Computed values

Pt4Al5In (space group Cm) by r2SCAN -> mean atomic volume 16.6 Å³ per atom
Ge3Si2 (space group Imma) by SevenNet-0 (machine-learned potential) -> formation energy -0.02 eV atom⁻¹
Ba2CoB2O6 (space group R-3m), +3.6% equibiaxial strain in (0001), other strain components zero by PBEsol+DMFT -> maximum dynamically screened moment of a d shell in the paramagnetic state 2.900 μB, highest instantaneous on-site magnetic moment of the d electrons 2.917 μB
HfFe4Al8 (space group I4/mmm) by r2SCAN (remark: doubtful) -> mean atomic volume 14.0 Å³ per atom
Ga3In2SbN3As3 (space group P31m) by MACE-MPA-0 (machine-learned potential) -> mean atomic volume 21.1 Å³ per atom
PbRuO3 (space group P21/m) by PBEsol -> shear modulus (VRH average) 37.87 GPa, E_VRH 99.87 GPa, Poisson's ratio (Hill) 0.319, isotropic aggregate VP 3.962 km/s, transverse wave speed cT in a polycrystalline solid 2.045 km/s
Ga8Te5Se3 (space group Pm), Pm ordering, 53% unlike pairs by rev-vdW-DF2 -> formation energy -0.40 eV atom⁻¹
SrSnS2 (space group Pmc21) by HSE06 -> computed E_gap 0.40 eV
HfTi2N3 (space group C2/m), -0.5% (010) biaxial strain by LDA -> average DOS within approximately ±0.4 eV of the Fermi level 0.370 states/eV per atom, strain energy 1.097 meV/atom, mean in-plane stress (negative in compression) -3.720 GPa
Mn2CoSn (space group F-43m), at 20 GPa by OFR2 (remark: doubtful) -> magnetization M 0.75 μB per atom [expt.: Mn2CoSn (F-43m) at ambient pressure: saturation moment per atom = 0.745 μB (polycrystal, 5 K, SQUID)]
Zr3CuAs (space group Cmcm) by PET-MAD-S 1.6 (machine-learned potential) -> mean atomic volume 20.5 Å³ per atom
Ba3HfZr2Sb6 (space group C2/m) by LDA (remark: doubtful: it includes the strain energy of another functional's geometry) -> formation energy -0.80 eV atom⁻¹
YBiO4 (space group I41/amd) by PBEsol -> CBM effective mass 0.22 mₑ
Co2NiPd (space group P4/nmm) by r2SCAN -> mean atomic volume 11.9 Å³ per atom
LiAgPb2S3 (space group Cm) by PET-MAD-S 1.6 (machine-learned potential) -> B0 28 GPa
Mn5ZnGa4 (space group P4/mmm), +2.4% (001) biaxial strain by PBEsol (remark: doubtful) -> strain energy 7.978 meV/atom
PuTe (space group Pm-3m) by PBEsol -> mean atomic volume 25.6 Å³ per atom [expt.: PuTe (Fm-3m): volume = 29.09 Å³/atom (diffraction)]
ZnGa2S4 (zinc thiogallate) (space group Fd-3m) by PBEsol+D3(BJ) -> CBM effective mass 0.41 mₑ
Ta3Ni4 (space group I4/mmm) by PBEsol -> wavenumber of the lowest-lying optical phonon at the Brillouin zone centre (negative if imaginary) 78.30 cm-1
Na2CrF6 (space group P-3) by PBE+U -> computed k-mesh bandgap (can be wider than the actual bandgap, values under 0.1 eV given as 0) 1.76 eV
Ba2MnZnO2SeS (space group P3m1), in the Sr2MnZnO2SeS lattice by SOGGA -> magnetization M 0.62 μB per atom
Mg2Pb5S5Se2 (space group Cm) by r2SCAN -> formation energy -0.90 eV atom⁻¹
Fe7Cr6 (space group R-3m) by PBEsol (remark: doubtful) -> formation energy 0.07 eV atom⁻¹
GaAl4PAs4 (space group R3m) by r2SCAN -> CBM effective mass 0.34 mₑ